Calculated properties

Measurements on ZrAs (P63/mmc) find a resistivity of 393 μΩ cm (powder, 300 K, four-lead). At the r²SCAN level, NaCl-type zirconium monoarsenide shows a phonon-limited resistivity at 300 K of 41.0 μΩ cm.
According to r2SCAN+rVV10, the strontium lanthanum chromium sulfide SrLaCrS4 (I4mm, #107) has a holes' distance to the next band at their edge of 0.00 eV, an electrons' least distance to the next band, among the states near their edge of 0.14 eV and a holes' least distance to the next band, among the states near their edge of 0.00 eV.
At the DD-r2SCANH with spin-orbit coupling level, the potassium copper phosphide K3Cu3P2 (R-3m, #166) shows an excess of the least direct gap over the band gap by DD-r2SCANH of 0.08 eV.
Measurements on CsICl2 (R-3m) find a volume of 35.27 Å³/atom (diffraction). At the rev-vdW-DF2 level, CsICl2 (R-3m) shows a volume of 34.7 Å³/atom.
According to r²SCAN, PtBi2 (Fm-3m) has a resistivity at 300 K of a square wire 8 nm wide in r2SCAN of 24.6 μΩ cm.
At the r2SCAN+rVV10 level, Na2S (disodium sulfide) (P6_3/mmc, #194) shows a net moment of 0.00 μB/atom.
At the r2SCAN, quasi-harmonic to first order level, the technetium cadmium boride TcCdB4 (Pbam, #55) shows a mean linear thermal expansion at 300 K by r2SCAN of 7.0 10⁻⁶/K, a mean linear thermal expansion from 300 to 1000 K by r2SCAN of 8.7 10⁻⁶/K, a mean Grüneisen parameter at 300 K by r2SCAN of 1.56 and a thermal pressure coefficient at 300 K by r2SCAN of 4.41 MPa/K.
According to r2SCAN+rVV10, ScCl (scandium(I) chloride) (R-3m, #166) has an energy of formation of -1.74 eV/atom.
According to r²SCAN, PtSiS (P2_1/c, #14) has a volume of 16.8 Å³/atom.
At the r2SCAN+D4 level, LaYO2I2 (P4mm) (temperature: 300) shows a lattice thermal conductivity in r2SCAN with dispersion forces at 300 K in the best direction of 5.6 W/(m K), a lattice thermal conductivity in its worst direction at 300 K by the Boltzmann equation in r2SCAN of 0.48 W/(m K), a mean lattice thermal conductivity with one isotope of each element at 300 K by the Boltzmann equation in r2SCAN of 3.92 W/(m K), a mean width of the phonons, as a share of their frequency, at 300 K by the Boltzmann equation in r2SCAN of 2.1 % and a free path beyond which half of the heat is carried at 300 K by the Boltzmann equation in r2SCAN of 12.4 nm.
At the r2SCAN+rVV10 level, YIrSn intermetallic (P-62m, #189) shows a volume of 20.8 Å³/atom.
According to PBEsol against the same structure, the barium iridium phosphide BaIr2P2 (I4/mmm, #139) (compare: structure) has an energy in PBEsol above the lower structure in its try's report of 22 meV per atom.